Computed values

According to HSE06, Nb$_{2}$TiSiC$_{4}$ (space group P3m1) (remark: doubtful: the k-mesh, or the interpolation on it, may be too coarse) has a D(E) averaged from about 0.2 eV below to about 0.2 eV above E$_{F}$ of 0.345 states/eV per atom.
At the PBEsol level, InCdBiCl6 (space group P312) (remark: doubtful) shows an electron band mass of 0.99 m_0.
At the evGW0@r2SCAN level, Pb4Cd2S3Se3 (space group C2/m) (+2.25% uniaxial strain along [010]) shows a theoretical direct gap E$_{g}$,dir of 1.038 eV.
At the PET-OMAD-S (machine-learned potential) level, ordered Ba$_{0.375}$Sr$_{0.625}$Sn$_{2}$ (space group Pm) shows a bulk modulus B of 26 GPa.
According to PBEsol, Zr$_{2}$TiAu (space group P4$_{2}$/mmc) has a D(E) averaged from about 0.2 eV below to about 0.2 eV above E$_{F}$ of 1.065 states/eV per atom, a polycrystalline shear modulus in the Voigt-Reuss-Hill approximation of 63.57 GPa, an isotropic Young's modulus in the Voigt–Reuss–Hill (VRH) scheme of 164.8 GPa, an elastic stiffness coefficient c$_{11}$ of 245.9 GPa, an elastic stiffness coefficient c$_{12}$ of 79.29 GPa and an elastic stiffness coefficient c$_{13}$ of 75.66 GPa.
According to HSE06, MgHfRuPt (space group F$\bar{4}$3m) has a D(E) averaged from about 0.2 eV below to about 0.2 eV above E$_{F}$ of 0.070 states/eV per atom, a polycrystalline shear modulus in the Voigt-Reuss-Hill approximation of 101.2 GPa, an isotropic Young's modulus in the Voigt–Reuss–Hill (VRH) scheme of 255.8 GPa, an elastic stiffness coefficient c$_{11}$ of 310.2 GPa, an elastic stiffness coefficient c$_{12}$ of 116.5 GPa and an elastic stiffness coefficient c$_{44}$ of 104.2 GPa.
According to PET-OMat-S (machine-learned potential), YGaN$_{2}$ (space group R3m) has a lowest zone-centre optic mode frequency (negative when imaginary) of 39.15 cm^-1.
According to r2SCAN, YNb$_{3}$Al$_{8}$ (space group R3m) has a D(E) averaged from about 0.4 eV below to about 0.4 eV above E$_{F}$ of 0.435 states/eV per atom.
At the optB88-vdW level, CaTlN (space group P4/nmm) shows an atomic volume of 19.9 Å^3/atom.
At the SevenNet-l3i5 (machine-learned potential) level, SrIrZn$_{2}$ (space group R3m) shows a polycrystalline shear modulus in the Voigt-Reuss-Hill approximation of 18.55 GPa, an isotropic Young's modulus in the Voigt–Reuss–Hill (VRH) scheme of 50.75 GPa, an elastic stiffness coefficient c$_{11}$ of 137.8 GPa, an elastic stiffness coefficient c$_{12}$ of 79.08 GPa, an elastic stiffness coefficient c$_{13}$ of 26.18 GPa and an elastic stiffness coefficient c$_{33}$ of 82.03 GPa.
According to r2SCAN, Al3GaO6 (space group Pc) (+1% uniaxial strain along [010]) (remark: without LO-TO splitting) has a highest-frequency Γ mode without LO–TO splitting of 781 cm^-1.
According to PBEsol, BN (space group F-43m) (+3.6% uniaxial strain along [001]) (remark: without LO-TO splitting) has a highest-frequency Γ mode without LO–TO splitting of 1026 cm^-1. In the lab, unstrained BN (zinc blende (cubic), F-43m) shows a highest zone-centre phonon of 1056 cm⁻¹ (Raman scattering).
According to HSE06, ordered AuIn$_{0.5}$Al$_{0.5}$SSe (space group C2) has a formation enthalpy of -0.54 eV/atom.
At the vdW-DF3-opt1 level, ordered Hg$_{0.75}$Zn$_{0.25}$Se (space group R3m) shows a theoretical electronic band gap of 0.00 eV.
According to WC, Mn2CoSn (space group F-43m) (-2% biaxial strain in the (111) plane) (remark: doubtful: the run may have ended in a false, metastable or unconverged electronic or spin state) has a net magnetization of 1.84 μ_B/atom. Experiment gives unstrained Mn2CoSn (F-43m) a saturation moment per atom of 0.745 μB (polycrystal, 5 K, SQUID).
According to r2SCAN, ScCu$_{4}$Ga (space group F$\bar{4}$3m) has a formation enthalpy of -0.29 eV/atom.
According to r2SCAN, In$_{4}$PN$_{2}$Sb (space group P$\bar{4}$m2) has a ρ$_{calc}$ of 6.025 g/cm³, an average nearest-neighbor distance ⟨d$_{NN}$⟩ of 2.342 Å, a length of lattice vector a of 3.903 Å, a cell length c of 11.58 Å and an average N-site bond length (4 nearest neighbors) of 2.242 Å.
At the r2SCAN level, SrNiCuAl (space group R3m) (remark: doubtful) shows a c-axis Drude plasma frequency of 2.783 eV and a c-axis resistivity scaling figure of merit (ρ$_{0λ}$) of 35.26 10⁻¹⁶ Ω m².
According to SevenNet-l3i5+D3(BJ) (machine-learned potential), LiZnAsO$_{4}$ (space group I$\bar{4}$) has a polycrystalline shear modulus in the Voigt-Reuss-Hill approximation of 20.56 GPa, an isotropic Young's modulus in the Voigt–Reuss–Hill (VRH) scheme of 55.09 GPa, an elastic stiffness coefficient c$_{11}$ of 73.45 GPa, an elastic stiffness coefficient c$_{12}$ of 41.53 GPa, an elastic stiffness coefficient c$_{13}$ of 53.77 GPa and an elastic stiffness coefficient c$_{33}$ of 74.62 GPa.
At the HISS level, SrYZn2Ga2 (space group P-3m1) shows a D(E) averaged from about 0.2 eV below to about 0.2 eV above E$_{F}$ of 0.313 states/eV per atom.
At the vdW-DF-cx level, Ca$_{2}$AgSn (space group Fm$\bar{3}$m) shows an atomic volume of 25.9 Å^3/atom.
At the HSE06 level, ScAl$_{2}$N$_{3}$ (space group P3m1) shows a theoretical electronic band gap of 4.14 eV.
According to r2SCAN, NbPO$_{5}$ (space group P4/nmm) (constrained to the NbAsO$_{5}$ lattice) has a theoretical electronic band gap of 3.53 eV.
At the HISS level, ScRhNiCd (space group F$\bar{4}$3m) shows a lowest zone-centre optic mode frequency (negative when imaginary) of 153.0 cm^-1.
According to HSE06, Li$_{4}$TiSnO$_{6}$ (space group C2/m) has a theoretical electronic band gap of 4.22 eV.
At the mBEEF level, gray tin (Sn) (+1% equibiaxial strain in (110)) shows a theoretical electronic band gap of 0.00 eV. When unstrained Sn (α (gray tin), Fd-3m) is measured, the band gap is 0.0 eV (zero-gap).
According to HSEsol, CsIBr2 (space group R-3m) has an elastic Debye temperature θ$_{D}$ of 107.0 K.
According to r2SCAN, BeCu$_{2}$Br$_{3}$Cl (space group Cm) has a formation enthalpy of -0.85 eV/atom.
According to HSE06, Sc3AlN4 (space group I4/mmm) has a theoretical direct gap E$_{g}$,dir of 1.404 eV.
According to PBEsol, ordered Cd$_{0.25}$Zn$_{0.75}$S (space group Amm2) (+1.6% equibiaxial strain in (001)) has a strain energy per atom of 2.482 meV per atom and an average in-plane stress (tensile positive) of 1.196 GPa.
According to HSE06, ScZrF$_{6}$ (space group Fm$\bar{3}$m) has a lowest zone-centre optic mode frequency (negative when imaginary) of 63.42 cm^-1.
At the rVV10 level, AgSb$_{2}$F$_{12}$ (space group P$\bar{1}$) shows an atomic volume of 14.5 Å^3/atom. Experiment gives it a volume of 14.65 Å³/atom (diffraction).